Computed values

chalcopyrite cadmium tin diarsenide by HISS → volume 28 Å3/atom
tungstia (space group #57), -1.5% uniaxial strain parallel to [100] by DFT (r2SCAN) → volume 14 Å3/atom [measured: unstrained WO3 (P21/c): volume = 13.24 Å³/atom (diffraction)]
CdZr2N (space group R-3m) by DFT (LDA) → volume 17 Å3/atom
FrRb2Ag3As2 (space group #166) by rev-vdW-DF2 → volume 31 Å3/atom
Sr2GeTe2F2 (space group #115) by DFT (r2SCAN) → volume 26 Å3/atom
TiPtGe (space group #186) by hybrid DFT (HSE06) → volume 16 Å3/atom
IrCuAl4 (space group #124) by DFT-PBEsol → volume 15 Å3/atom
platinum dinitride (space group #205) by DFT-PBEsol → volume 9 Å3/atom